r2SCAN run on monoclinic Nb₂Ru (space group #12) finished: DOS near EF (about ±0.4 eV) = 0.836 states/eV per atom, max. Γ phonon freq. (computed cell) = 262.2 cm-1
HSE06 run on HfTaPt10 (space group C2/m), -1% biaxial strain in the (001) plane (remark: doubtful) finished: ΔE vs. the undeformed cell = 2.446 meV/atom
PET-MAD-S 1.6 (machine-learned potential) run on LuRuIn5 (space group P4/mmm) finished: bulk modulus = 77 GPa
r2SCAN run on orthorhombic TaVGa (space group #74), -1% isotropic strain within the (100) plane finished: wavenumber of the lowest-lying optical phonon at the Brillouin zone centre (negative if imaginary) = 118.2 cm-1
B3LYP+SOC run on monoclinic YBS₃ (space group #12) finished: theoretical E_gap = 2.88 eV
HSE06 run on wurtzite cadmium monosulfide, under 6 GPa pressure finished: theoretical minimum direct band gap = 2.194 eV [experiment: CdS (P63mc) at ambient pressure: band gap 2.4 eV (bulk)]
r2SCAN run on orthorhombic BaSi₆N₈O (space group #44), ε_biax = -3.6% in the (001) plane, all other strains zero (remark: without LO-TO splitting) finished: highest Γ-point phonon frequency = 1247 cm-1
r2SCAN run on Ag9Cu (space group P4/mmm) finished: theoretical E_gap = 0.00 eV
BEEF-vdW run on orthorhombic MgPt₃O₆ (space group #65) (remark: doubtful: it includes the strain energy of another functional's geometry) finished: formation energy per atom = -0.99 eV/atom
r2SCAN run on cristobalite silicon(IV) oxide (space group #92) finished: theoretical E_gap = 6.34 eV [experiment: SiO2 (phase not stated): band gap 9.0 eV (indirect)]
PBEsol run on zinc-blende gallium mononitride, under 3 GPa pressure finished: GH = 107.4 GPa, aggregate Young's modulus Y (VRH) = 273.5 GPa, elastic constant C11 = 283.0 GPa, elastic constant C12 = 160.4 GPa, elastic constant C44 = 156.2 GPa [experiment: GaN (F-43m): Young's modulus 293 GPa (film, Berkovich nanoindentation), C12 149 GPa (film, 515 nm, 295 K, surface Brillouin scattering), C44 157.7 GPa (film, 515 nm, 295 K, surface Brillouin scattering); GaN (F-43m) at ambient pressure: C11 285 GPa (4.7 K, picosecond acoustics); GaN (hexagonal, P63mc) at ambient pressure: shear modulus 121 GPa (Voigt average of measured single-crystal stiffnesses)]
GAM run on orthorhombic YGaAl₂N₄ (space group #25), in the unit cell of ScGaAl₂N₄ finished: theoretical E_gap = 2.01 eV
SevenNet-0 (machine-learned potential) run on trigonal CoNiCuAl₃ (space group #156), -0.8% isotropic strain within the (112̄0) plane finished: ΔE vs. the undeformed cell = 0.954 meV/atom, mean in-plane stress σ∥ (positive = tensile) = -1.633 GPa
PBEsol run on monoclinic Al₂NP (space group #8) finished: formation energy per atom = -0.83 eV/atom
LDA run on cadmoselite (cadmium(II) selenide), [11̄00]–[0001] shear strain: +1.12% finished: ΔE vs. the undeformed cell = 0.120 meV/atom, shear stress τ = 0.129 GPa
PBEsol+DMFT run on monoclinic PdCl₃F (space group #8) finished: maximum dynamically screened moment of a d shell in the paramagnetic state = 0.049 μB, largest instantaneous d-shell moment m_inst = 1.099 μB
MS-B86bl run on Pd3Te2 (space group R32) finished: DOS near EF (about ±0.2 eV) = 0.318 states/eV per atom
MACE-MPA-0 (machine-learned potential) run on Ti2VSi2 (space group P4/mbm), +1% uniaxial strain along [110] finished: ΔE vs. the undeformed cell = 1.064 meV/atom, uniaxial tensile stress (negative in compression) = 2.322 GPa
r2SCAN run on monoclinic GaAlN₂ (space group #8) (remark: without LO-TO splitting) finished: highest Γ-point phonon frequency = 725 cm-1
HSE12+SOC run on Ca6PtAg (space group Amm2) finished: DOS near EF (about ±0.2 eV) = 0.550 states/eV per atom
DD-r2SCANH run on triclinic KLa₂TaS₄O₂ (space group #2) finished: theoretical minimum direct band gap = 2.976 eV
r2SCAN run on orthorhombic BaCaIr₂Ge₆ (space group #38), under 12 GPa pressure finished: longest Ca–neighbour distance in the first coordination sphere = 3.423 angstrom, volumetric strain = -9.595 %
PBEsol run on orthorhombic Ta₂VSi₂Ge (space group #65) finished: wavenumber of the lowest-lying optical phonon at the Brillouin zone centre (negative if imaginary) = -99.23 cm-1
LDA run on trigonal Re₃S₃Se₂Te (space group #156) finished: magnetic moment per atom = 0.01 μ_B/atom
MACE-MPA-0 (machine-learned potential) run on trigonal Ba₂Al₃InO₈ (space group #143) finished: volume per atom = 16.5 Å3/atom
r2SCAN+D3(BJ) run on orthorhombic germanium disulphide (space group #72) finished: wavenumber of the lowest-lying optical phonon at the Brillouin zone centre (negative if imaginary) = 77.66 cm-1, mean phonon thermal conductivity κph at a temperature of 300 K = 7.320 W m⁻¹ K⁻¹, direction-averaged lattice contribution to the thermal conductivity at 300 K with every element isotopically pure = 7.611 W m⁻¹ K⁻¹
r2SCAN run on Al2Te2S (space group P1) finished: average distance from S to its 2 nearest neighbors = 2.335 angstrom
PET-OMat-S (machine-learned potential) run on trigonal InAl₃P₃Bi (space group #156) finished: GH = 28.51 GPa, aggregate Young's modulus Y (VRH) = 73.76 GPa, elastic constant C11 = 93.47 GPa, elastic constant C12 = 41.51 GPa, elastic constant C13 = 37.07 GPa, elastic constant C33 = 119.5 GPa
HSE06 run on In3AlAs3Sb (space group Pmm2), at 0.5 GPa finished: volume per atom = 28.2 Å3/atom
PBE0+SOC run on rhombohedral ZnPbF₆ (space group #148), +1% [11̄00] uniaxial strain finished: volume per atom = 15.2 Å3/atom [experiment: unstrained ZnPbF6 (R-3): volume 13.86 Å³/atom (diffraction)]
HSEsol run on BaCaBi2O4I2 (space group Amm2), +2% biaxial strain in the (001) plane finished: theoretical minimum direct band gap = 3.975 eV
LDA run on monoclinic In₂AsSb (space group #8) finished: theoretical E_gap = 0.00 eV [experiment: InAs0.50Sb0.50 (alloy, zinc blende, F-43m): band gap 0.11 eV (film, 5 K, magneto-infrared transmission)]